{"formula": "rhombohedral Zn2TiSnO6", "sg": "R3, No. 146", "xc": "DFT (PBEsol)", "atomic volume [Å3/atom]": 11}
{"formula": "cubic ZrNi4Au", "sg": "F-43m, No. 216", "xc": "PET-OMat-S (machine-learned potential)", "atomic volume [Å3/atom]": 13}
{"formula": "rhombohedral Zr2VMo2", "sg": "R-3m, No. 166", "xc": "HISS", "atomic volume [Å3/atom]": 18}
{"formula": "AgBi3S6", "sg": "P-1", "case": "+0.8% uniaxial strain along [010]", "xc": "r2SCAN meta-GGA", "atomic volume [Å3/atom]": 25}
{"formula": "monoclinic Pt3Cu2Ga", "sg": "P2/m, No. 10", "xc": "HSEsol", "atomic volume [Å3/atom]": 13}
{"formula": "ZnAlNO", "sg": "Pmc21", "xc": "r2SCAN meta-GGA", "atomic volume [Å3/atom]": 11}
{"formula": "trigonal GeZr4S3Se7", "sg": "P3m1, No. 156", "xc": "SevenNet-l3i5+D3(BJ) (machine-learned potential)", "atomic volume [Å3/atom]": 24}
{"formula": "monoclinic Pb2SiGe3", "sg": "Cm, No. 8", "case": "pressurized to 4 GPa", "xc": "r2SCAN meta-GGA", "atomic volume [Å3/atom]": 26}
{"formula": "orthorhombic ZrPtPdAu", "sg": "Pmmm, No. 47", "xc": "r2SCAN+SOC", "atomic volume [Å3/atom]": 17}
{"formula": "SeOF2", "sg": "P1", "case": "at 3 GPa", "xc": "HSE06+D3(BJ)", "atomic volume [Å3/atom]": 14, "experimental value": "SeOF2 (Pca21) at ambient pressure: volume = 16.44 Å³/atom (diffraction)"}
{"formula": "C2H3CuClN", "sg": "P21/m", "xc": "r2SCAN+D3(BJ)", "atomic volume [Å3/atom]": 12}
{"formula": "monoclinic V5Ni", "sg": "P2/m, No. 10", "xc": "DFT-LDA", "atomic volume [Å3/atom]": 12}